DFT results

[PBE] FeB-type TiSi(0 0 1) slab, thickness t = 9.8 Å: calculated band gap E_g = 0.00 eV [experiment: bulk TiSi (Pnma): band gap = 0 eV (metallic, no gap)]
[rev-vdW-DF2] r-BN (R3m), sheet, 2 layers: calculated band gap E_g = 4.47 eV [experiment: BN (R3m): optical gap = 6.15 eV (film, 1 layer, 4 K, deep-UV reflectance contrast)]
[r²SCAN+D4] Ga8Te2SeS5 (P3m1): calculated band gap E_g = 0.52 eV
[PBEsol] InAlO3 (P63/mmc), (10-10) surface, 11.3 Å film: calculated band gap E_g = 1.34 eV
[PBE] ordered In0.5Ga0.5Se(1 1 0) slab (P4/mmm), thickness t = 5.8 Å: calculated band gap E_g = 0.00 eV
[PBE] orthorhombic PtSi(1 0 0) slab, thickness t = 11.1 Å: calculated band gap E_g = 0.00 eV [experiment: bulk PtSi (B31, Pnma): band gap = 0 eV (a metal, no gap)]
[PBEsol+U] Ba2SrHf2TiO9 (Cmmm): calculated band gap E_g = 2.74 eV
[GW (G₀W₀@PBEsol)] cubic CsPbCl3: calculated band gap E_g = 2.80 eV
[PBE0] YSc2N3(0 1 0) slab (C2/m), thickness t = 9.9 Å: calculated band gap E_g = 2.26 eV
[PBE0@PBE] AlBAs2(11-20) slab (R3m), thickness t = 7.4 Å: calculated band gap E_g = 1.99 eV
[HSE06] PtS2 (P-3m1), two-dimensional crystal, 2L: calculated band gap E_g = 1.46 eV [experiment: PtS2 (1T layered, P-3m1): band gap = 1.03 eV (few layers, film, 3.8 nm, 77 K, STS)]
[HSE03] ordered Ge0.5Si0.5O2 (C2): calculated band gap E_g = 5.73 eV
[PBEsol] ordered Sc0.5Ga0.5N (Pmmn): calculated band gap E_g = 1.41 eV
[rVV10] W2Ta2S3Te5 (P3m1): calculated band gap E_g = 0.00 eV
[HSE06] Mg2CdZnO4 (R3m): calculated band gap E_g = 2.86 eV
[PBE] TaAsP(0 0 1) slab (P2/m), thickness t = 12.0 Å: calculated band gap E_g = 0.00 eV
[PBE] chalcopyrite CuGaSe2: calculated band gap E_g = 0.00 eV [experiment: band gap = 1.7 eV (experimental value quoted from Samanta)]
[MS2] zinc blende AlP: calculated band gap E_g = 2.03 eV [experiment: band gap = 2.45 eV (zincblende, 298 K, indirect)]
[r2SCAN] InSb-I(1 1 0) slab, thickness t = 9.2 Å: calculated band gap E_g = 0.99 eV [experiment: bulk InSb (zincblende, F-43m): band gap = 0.17 eV (300 K)]
[PBEsol] Sn3O4 (P42/mbc): calculated band gap E_g = 1.38 eV [experiment: Sn3O4 (phase not stated): optical gap = 2.73 eV (microwave-hydrothermal flower-like microspheres)]
[LDA] bct C (I4/mmm): calculated band gap E_g = 2.26 eV [experiment: C (diamond): band gap = 5.47 eV (near room temperature)]
[r2SCAN] MgZnGe2O6 (R3): calculated band gap E_g = 3.81 eV
[PBEsol] ordered BaSi1.5Ge0.5(0 1 0) slab (Imm2), thickness t = 7.1 Å: calculated band gap E_g = 0.00 eV
[WC] AgAsO2(0 0 1) slab (C2), thickness t = 12.6 Å: calculated band gap E_g = 2.24 eV
[PBE] sinoite (Si2N2O), (0 1 0) surface plane, thickness t = 11.0 Å: calculated band gap E_g = 3.15 eV
[PBE] Na4ZrCO6 (C2), (100) surface, 14.0 Å film: calculated band gap E_g = 2.87 eV
[PBEsol+D3] beta-Ge3N4 (P63/m), (0001) surface, 4.6 Å film: calculated band gap E_g = 0.46 eV
[AM05] WNbO4 (P-421m): calculated band gap E_g = 0.00 eV
[PW91] Cs2PtC2 (P-3m1): calculated band gap E_g = 1.22 eV
[PBE] Cu4TiS4(0 0 1) slab (I-42m), thickness t = 5.3 Å: calculated band gap E_g = 0.71 eV
[r²SCAN+D3(BJ)] InSb2S4Cl (C2/m), two-dimensional crystal, 2L: calculated band gap E_g = 1.85 eV [experiment: bulk InSb2S4Cl (C2/m): band gap = 1.8 eV (UV-vis diffuse reflectance)]
[PBE+D3] ordered AlP0.5As0.5(11-20) slab (P3m1), thickness t = 5.9 Å: calculated band gap E_g = 1.11 eV